First-principles data

Within GGA-PBEsol, ZrTiV₂O₈ (C222) ([100] axis strained uniaxially by -1.5%) is found to have a DOS near EF (about ±0.4 eV) of 0.423 states/eV per atom, a spin polarization around the Fermi energy of 88.72 %, a max. atomic spin moment ms of 0.951 μ_B, an elastic strain energy of 1.351 meV per atom and a σ (uniaxial, tension positive) of -2.337 GPa. HfTaTi₂O₈ (Pmmm) (-0.5% (001) biaxial strain) was studied in GGA-PBEsol, where its DOS near EF (about ±0.4 eV) equals 0.425 states/eV per atom, its spin polarization around the Fermi energy equals 22.54 %, its max. atomic spin moment ms equals 0.314 μ_B, its elastic strain energy equals 1.157 meV per atom and its mean in-plane normal stress in the tension-positive convention equals -2.953 GPa. WMoN₂ (P3m1) was studied in LDA, where its DOS near EF (about ±0.4 eV) equals 0.382 states/eV per atom. TaMo₃S₄Se₄ (P3m1) (-2% (0001) biaxial strain) was studied in rev-vdW-DF2, where its DOS near EF (about ±0.4 eV) equals 0.235 states/eV per atom, its elastic strain energy equals 12.26 meV per atom and its mean in-plane normal stress in the tension-positive convention equals -4.885 GPa. Within WC, HfW₂N₃ (P2/m) (under 10 GPa pressure) is found to have a DOS near EF (about ±0.4 eV) of 0.521 states/eV per atom. RuCoNiAl₆ (P3̄m1) (P3̄m1-ordered, unlike-pair fraction 33%) was studied in GGA-PBEsol, where its DOS near EF (about ±0.4 eV) equals 0.515 states/eV per atom and its relative energy E_rel (reference: P3m1 ordering) equals -0.456 meV per atom. alpha-SnO (P4/nmm) (relaxed from Cmce form 2) was studied in r²SCAN+rVV10, where its DOS near EF (about ±0.4 eV) equals 0.042 states/eV per atom and its ΔE relative to Cmce (form 1) equals -148.5 meV per atom. Within GGA-PBEsol, CrVO4-type FePO₄ is found to have a DOS near EF (about ±0.4 eV) of 0.276 states/eV per atom, a spin polarization around the Fermi energy of -19.26 %, a max. atomic spin moment ms of 3.897 μ_B and a total energy with respect to the P3121 structure of 21.74 meV per atom. Measurements on FePO4 (Pnma) find an ordered moment of 4.15 μB (for Fe, at 2 K, by neutron diffraction, on a powder). HfTaNbZrO₈ (Cmm2) (+3% strain along [100], no Poisson relaxation) was studied in r²SCAN (remark: doubtful), where its DOS near EF (about ±0.4 eV) equals 0.501 states/eV per atom. Within r²SCAN+rVV10, Zr₂SSe₂Te (P3m1) is found to have a DOS near EF (about ±0.4 eV) of 0.347 states/eV per atom. Within optB88-vdW, Mo₃ReS₈ (Pmm2) (-2% (010) biaxial strain) is found to have a DOS near EF (about ±0.4 eV) of 0.224 states/eV per atom. Within revPBE, NbW2Mo (P2/m) is found to have a DOS near EF (about ±0.4 eV) of 0.443 states/eV per atom. Ir₄Ni₄Ge₃Si₅ (Pm) was studied in RPBE, where its DOS near EF (about ±0.4 eV) equals 0.335 states/eV per atom. Ga₂InB₃P₆ (P3m1) was studied in rev-vdW-DF2, where its DOS near EF (about ±0.4 eV) equals 0.275 states/eV per atom. Within GGA-PBE, ZnMn₂Se₄ (Fd3̄m) (+1.5% strain along [001], no Poisson relaxation) is found to have a DOS near EF (about ±0.4 eV) of 0.499 states/eV per atom, a spin polarization around the Fermi energy of 36.22 % and a max. atomic spin moment ms of 3.673 μ_B. Y₃ReB₇ (Cmcm) was studied in GGA-PBE (remark: doubtful), where its DOS near EF (about ±0.4 eV) equals 0.274 states/eV per atom. Within GGA-PBE, hcp Ni (P6₃/mmc) (ferromagnetic (0001) sheets with alternating magnetization) (remark: doubtful: the average over energy may be far from the value at the Fermi level itself, and can even change the other way) is found to have a DOS near EF (about ±0.4 eV) of 2.213 states/eV per atom. Within r²SCAN, Zr2Mo2C3Si (P63mc) (+0.75% uniaxial strain along [1-100]) is found to have a DOS near EF (about ±0.4 eV) of 0.360 states/eV per atom, an elastic strain energy of 0.692 meV per atom and a σ (uniaxial, tension positive) of 2.225 GPa. Ti3WSi8 (Amm2) (+2% uniaxial strain along [100], other dimensions held) was studied in GGA-PBE, where its DOS near EF (about ±0.4 eV) equals 0.434 states/eV per atom, its elastic strain energy equals 5.096 meV per atom and its σ (uniaxial, tension positive) equals 5.554 GPa. Zr2CN (R-3m) was studied in LAK, where its DOS near EF (about ±0.4 eV) equals 0.236 states/eV per atom. Within r²SCAN+D3(BJ), Sn₄S₃Se₄Te (P3m1) ([0001] axis strained uniaxially by +3%) is found to have a DOS near EF (about ±0.4 eV) of 0.118 states/eV per atom, an elastic strain energy of 1.575 meV per atom and a σ (uniaxial, tension positive) of 0.671 GPa. Within GGA-PBE, MnFe₂Pd₂Ni₇ (Pmm2) ([010] axis strained uniaxially by +0.8%) is found to have a DOS near EF (about ±0.4 eV) of 0.833 states/eV per atom, a spin polarization around the Fermi energy of -44.72 %, a max. atomic spin moment ms of 3.495 μ_B, an elastic strain energy of 0.370 meV per atom and a σ (uniaxial, tension positive) of 1.254 GPa. Within r²SCAN, zircon-type EuVO₄ (remark: doubtful) is found to have a DOS near EF (about ±0.4 eV) of 0.538 states/eV per atom and a spin polarization around the Fermi energy of 99.47 %. W3ReS8 (P-6m2) (at 1.5 GPa) was studied in rVV10, where its DOS near EF (about ±0.4 eV) equals 0.262 states/eV per atom.